First-principles data

crystal, space group, method, result, measured
InSe, "Pnnm, orthorhombic", r2SCAN meta-GGA, hole effective mass (harmonic mean over directions) 0.488 m₀; median of the optical transition energies 3.816 eV, "InSe (3-layer polytype, R3m): hole mass 0.73 m_e (in the basal plane, photoluminescence of acceptor levels)"
Sr2OTe, "P4/nmm, tetragonal", r2SCAN meta-GGA, hole effective mass (harmonic mean over directions) 0.711 m₀, -